First-principles data

Crystal, Symmetry, System, experimental value, Functional, Result
Ga2PSb, Pmn21, -, -, LDA, calculated band gap 0.00 eV
NaCl-type GaN, -, -1% strain applied along the [001] axis, "unstrained GaN (hexagonal, P63mc): band gap 3.4 eV", HSE06, calculated min. direct gap 4.109 eV
cubic Pd2Al3Sn, Pn-3m, -, -, PET-OMat-S (machine-learned potential), enthalpy of formation -0.53 eV per atom
C4O6, P21/c, -, -, HSE06+D3(BJ), calculated band gap 5.05 eV
tetragonal ordered Mg0.5Zn0.5Te, I-42d, -1% equibiaxial strain in (110), -, HSE06, cell parameter a 6.319 Å; cell length c 12.42 Å; D_calc 4.621 g/cm³; average distance from each atom to its closest neighbor 2.687 Å; shortest Zn nearest-neighbour distance 2.656 Å; distance from Zn to its farthest first-shell neighbor 2.665 Å
Li10N3Br, P-6m2, +1% biaxial strain in the (0001) plane, -, TASK, calculated min. direct gap 2.655 eV
orthorhombic CaLa2Al2, Cmmm, -, -, PET-MAD-S 1.6 (machine-learned potential), Hill shear modulus 15.06 GPa; VRH-averaged elastic modulus E 38.53 GPa; VRH Poisson's ratio 0.279; longitudinal sound speed in the polycrystalline material 3.540 km s⁻¹; polycrystalline transverse sound velocity 1.960 km s⁻¹; θD from the mean sound velocity 205.9 K
orthorhombic ordered CaSe0.25Te0.75, Cmmm, -, -, PBEsol, static dielectric constant κ 12.9
trigonal Mg2In2S3Te2, P-3m1, -, -, HLE17, reciprocal of the direction-averaged inverse hole effective mass 0.355 m0
Ga2SbAs, P3m1, 3 + 3 superlattice, -, PET-OMat-S (machine-learned potential), "lattice thermal conductivity at 300 K, averaged over x, y and z 12.08 W/(m K); lattice thermal conductivity perpendicular to the c axis at 300 K 13.55 W/(m K); c-axis κ_lat at 300 K 9.136 W/(m K); orientation-averaged phonon thermal conductivity at 300 K for isotopically pure material 12.26 W/(m K)"
orthorhombic La4Pt2Si5Ge, Fmm2, -, -, HSE06, cell volume per atom 22.0 Å³/atom
Ti3Pt2PdCu2Al, Amm2, -, -, HSE06, calculated band gap 0.00 eV
hexagonal Sc3Ir2Sn3, P-62m, -, -, PET-OMat-S (machine-learned potential), enthalpy of formation -0.77 eV per atom
tetragonal TiCrN, P4/nmm, -, -, PBEsol, "near-Fermi-level density of states (DOS, window half-width ≈ 0.4 eV) 0.544 states/eV per atom"
rhombohedral KScSeTe, R3m, -, -, PBEsol, enthalpy of formation -1.43 eV per atom
hexagonal TiO, P-62m, "(10-10)-plane biaxial strain: -2.4%, cell clamped out of plane", -, HSE06, calculated band gap 0.00 eV
cubic MnFe2Si, Fm-3m, +1.6% equibiaxial strain in (110), unstrained MnFe2Si (Fm-3m): saturation moment per atom 0.525 μB (magnetization), LDA, net spin moment 0.75 μB per atom
rhombohedral BaGeF, R-3m, -, -, vdW-DF2, "near-Fermi-level density of states (DOS, window half-width ≈ 0.2 eV) 0.111 states/eV per atom"
orthorhombic AlGaSbBi, I2_12_12_1, -, -, r2SCAN+SOC, enthalpy of formation -0.10 eV per atom
monoclinic ordered Ge0.75Si0.25O2, P2/m, -, -, PBEsol, compression modulus 245 GPa
tetragonal Zr4AgCu, P4/mmm, -, -, M06-SX, "near-Fermi-level density of states (DOS, window half-width ≈ 0.2 eV) 0.369 states/eV per atom"
monoclinic Li2AgPSe3S, Cm, -, -, r2SCAN, reciprocal of the direction-averaged inverse hole effective mass 1.007 m0; maximum zone-centre phonon frequency ω_max of the modelled cell 506.1 cm^-1; mixing enthalpy with respect to I-42m Li2AgPS4 and I-42m Li2AgPSe4 1.474 meV atom⁻¹
Sc2AlN3, Pmmn, -, -, PBEsol, enthalpy of formation -1.79 eV per atom
trigonal Na2La2SSe3, P3m1, -, -, PBEsol, C13 19.21 GPa; C33 58.37 GPa; C44 7.34 GPa; VRH Poisson's ratio 0.318; longitudinal sound speed in the polycrystalline material 3.608 km s⁻¹; polycrystalline transverse sound velocity 1.865 km s⁻¹